tetragonal Ni2SeO6 (P42/mnm) by PBE+U → magnetic moment 0.2 μB/atom
monoclinic MnCrCu2O4 (C2/c) by PBE+U → magnetic moment 0.9 μB/atom
Ba2NiNbO6 (Fm-3m) by PBE+U → magnetic moment 0.1 μB/atom
alpha-cobalt (P63/mmc), under 20 GPa pressure by GGA-PBEsol → magnetic moment 1.5 μB/atom [measured: Co (P63/mmc) at ambient pressure: saturation moment per atom 1.71 μB]
α-bismuth ferrite, uniaxial [0001] strain of +3% by HSE03 (remark: not the ground state) → magnetic moment 1.0 μB/atom [measured: BiFeO3 (perovskite): saturation moment per atom 0.01 μB (in a saturating field, 5 K, weak ferromagnetism of canted antiferromagnet, epitaxial film, SQUID magnetometry)]
cobalt chloride (CoCl2), nanosheet, uniaxial Δa/a_0 = +1%, with a the shortest lattice vector by WC → magnetic moment 1.0 μB/atom
TaMo3S5Se3 (P3m1) by r2SCAN+D3(BJ) (remark: doubtful) → magnetic moment 0.1 μB/atom
MnP-type iron arsenide, +1.2% (010) biaxial strain by DFT-LDA → magnetic moment 0.0 μB/atom